With r2SCAN+rVV10, we obtain for fluorite-type Al2Cu an elastic stiffness constant C44 of 71.10 GPa, a Voigt-Reuss-Hill Poisson ratio ν_VRH of 0.252, an aggregate compressional wave velocity VP of 6.824 km/s, a polycrystalline shear wave velocity of 3.930 km/s and a ΘD (elastic) of 519.8 K. When Al2Cu (I4/mcm) is measured, the Poisson's ratio is 0.34 (4.2 K, ultrasonic pulse-echo) and the Debye temperature is 402 K (single crystal, from elastic constants, pulse-echo-overlap elastic constants at 4.2 K).